DFT results

| Crystal | Space group | Case | Method | Result | experiment |
|---|---|---|---|---|---|
| GaAlN2 | P3m1 | - | DFT-LDA | theoretical minimum direct band gap 2.892 eV | - |
| Na3AlP2 | C2/c | -3% biaxial strain parallel to (001) | PET-OMat-S+D3(BJ) (machine-learned potential) | atomic volume 20.3 A^3/atom | unstrained Na3AlP2 (Ibam): volume = 22.63 Å³/atom (diffraction) |
| Zn3S2Se | P3m1 | P3m1-ordered, unlike-pair fraction 17% | PBEsol+D3(BJ) | enthalpy of formation -0.77 eV/atom | - |
| MgSnO2 | P4_2mc | - | DFT (PBE) | atomic volume 19.0 A^3/atom | - |